According to DFT (PBEsol), BaPbBO3Br (space group P3) has a bulk elastic modulus of 25 GPa.
According to DFT (PBEsol), Cd3S2Se (space group Cmc21) has an average volume per atom of 25.8 Å^3/atom.
Experiment gives Nb0.75Mo0.25 (alloy, Im-3m) a bulk modulus of 188.8 GPa (298 K, ultrasonic pulse superposition). According to DFT (PBEsol), Nb3Mo (space group Cmcm) has a bulk elastic modulus of 206 GPa.
According to r2SCAN+rVV10, HgSbO2I (space group P21/m) has an average volume per atom of 22.9 Å^3/atom.
At the PET-OMat-S (machine-learned potential) level, YHfGa6 (space group P4/mmm) shows a ΔH_f of -0.45 eV/atom.
At the HSE06 hybrid DFT level, Au2In (space group Fd-3m) (remark: doubtful: it includes the strain energy of another functional's geometry) shows a ΔH_f of -0.07 eV/atom.
At the TPSS level, wurtzite InP (space group P63mc) shows an energy difference ΔE with respect to the zincblende phase of 3.39 meV atom⁻¹.
At the DFT (PBEsol) level, NaLi2Zr3Rh3Sn3 (space group Imm2) (remark: without LO-TO splitting) shows an ω_max(Γ) of 397 1/cm.
At the r2SCAN meta-GGA level, La3YS6 (space group P3m1) (-1.5% (11-20) biaxial strain) shows a static dielectric constant κ of 18.8.
According to OFR2, BaW2O6 (space group C2/m) has an average volume per atom of 15.0 Å^3/atom.
According to SevenNet-l3i5 (machine-learned potential), CaCdSe2 (space group R-3m) has an elastic stiffness c44 of 19.87 GPa, a Poisson's ratio (Voigt–Reuss–Hill average) of 0.336, a longitudinal sound velocity v_l (polycrystalline) of 4.107 km/s, a v_t (polycrystal) of 2.043 km/s and a Debye temperature from elastic wave velocities of 233.2 K.
According to WC, Mg3CuAl3Ge2 (space group P-62m) has a calculated VBM–CBM gap of 0.00 eV.
According to PET-OMat-S (machine-learned potential), Y4Rh3Pd (space group P4/mmm) has a shear modulus (VRH average) of 35.79 GPa, a Young's modulus (Voigt–Reuss–Hill average) of 95.98 GPa, an elastic stiffness c11 of 147.7 GPa, an elastic stiffness c12 of 77.84 GPa, an elastic stiffness c13 of 75.72 GPa and an elastic stiffness c33 of 150.5 GPa.
According to r2SCAN meta-GGA, YSc2GaN4 (space group Cmmm) (-1.6% biaxial strain in the (001) plane) has a lowest Γ-point phonon frequency excluding acoustic modes (imaginary reported as negative) of 100.8 1/cm.
At the HSE06 hybrid DFT level, ordered SnPtS3.5Te0.5 (space group Cm) ([001]–[010] shear strain: +1.8%) (remark: without LO-TO splitting) shows an ω_max(Γ) of 345 1/cm.
At the HSE06 hybrid DFT level, L12 MnPt3 (+1% (111) biaxial strain) shows a calculated VBM–CBM gap of 0.00 eV.